Calculated properties

crystal, symmetry, case, theory, result, experiment
SrCaFeO3Cl, P4/nmm, -, r²SCAN, formation enthalpy -2.61 eV per atom, -
ZnBeTe2, P-4m2, -, "r²SCAN with the gap of HSE06, with independent particles", largest principal refractive index in the long-wavelength limit 2.69; single-oscillator energy E0 5.5 eV, -
Ag6In, R-3, (10-10) facet, r²SCAN, work function 4.20 eV, -
X2-Y2SiO5, C2/c, -, HSE, calculated direct gap Eg^dir 6.59 eV, optical gap = 6.69 eV (8 K)
Cs2InBr5, Pnma, -, HSE, calculated energy gap 3.08 eV, -
PbAl2S4, Cccm, -, HSE, calculated energy gap 3.49 eV, -
Cs2SnAs2, Ibam, temperature: 300, HSE, "largest eigenvalue of the κl tensor at 300 K (HSE06 + BTE) 1.28 W/mK; mean lattice contribution to the thermal conductivity at 300 K with all elements monoisotopic (Boltzmann equation, HSE06) 0.65 W/mK; relative contribution of four-phonon processes to the scattering of heat-carrying modes at 300 K, from the Boltzmann transport equation with HSE06 15.9 %; phonon mean free path at 50% cumulative lattice thermal conductivity at 300 K (BTE, HSE06) 6.5 nm; κ_lat (a axis, 300 K, HSE06 BTE) 0.37 W/mK; lattice contribution to the thermal conductivity along b at 300 K (Boltzmann transport, HSE06 hybrid functional) 0.29 W/mK", -
antifluorite Rb2Te, -, -, HSEsol, total (electronic + ionic) dielectric constant 5.6, -